Calculated properties

## stannite Cu2ZnSnS4
vdW-DF-cx results
volume: 19.9 Å³/atom
measured: Cu2ZnSnS4 (I-4): volume 20.02 Å³/atom (293 K, diffraction)

## Hf1 O8 Ti1 Zr2 (space group I-42m), [001] axis strained uniaxially by +1.6%
DFT-PBE results
volume: 11.4 Å³/atom

## SrAl2TiO6 (space group R32), at 6 GPa
DFT-PBEsol results
volume: 9.7 Å³/atom

## elpasolite K2NaYF6
revPBE results
volume: 18.6 Å³/atom

## Cl6 Cs2 Li1 Lu1 (space group R-3m)
MACE-MPA-0 (machine-learned potential) results
volume: 30.3 Å³/atom

## cubic perovskite SrCoO3 (space group Pm-3m), -0.5% equibiaxial strain in (001)
DFT-PBEsol results
volume: 10.8 Å³/atom
measured: unstrained SrCoO3 (Pm-3m): volume 11.23 Å³/atom (diffraction)

## Al1 B3 P4 (space group P-43m), [111] axis strained uniaxially by +1%
DFT-PBEsol results
volume: 13.8 Å³/atom

## Nb1 O6 Pb2 Ti1 (space group P4/mmm)
SevenNet-0 (machine-learned potential) results
volume: 13.2 Å³/atom

## ordered Ga0.25Al0.75N (space group P-43m), +1% equibiaxial strain in (001)
DFT-PBE results
volume: 11.0 Å³/atom

## As1 Au3 S3 (space group R3m)
DFT (r2SCAN) results
volume: 22.0 Å³/atom

## double perovskite Ba2MnMoO6
PET-OMat-S (machine-learned potential) results
volume: 14.2 Å³/atom
measured: volume 13.69 Å³/atom (diffraction)

## CdZn3Se2Te2 (space group Pm), -2.4% biaxial strain in the (001) plane
DFT (r2SCAN) results
volume: 26.2 Å³/atom